DFT results

Crystal  Space group  Theory  Volume [Å^3/atom]  measured
C5H9NO2  P212121  r²SCAN+rVV10  7.7  volume = 7.97 Å³/atom (diffraction)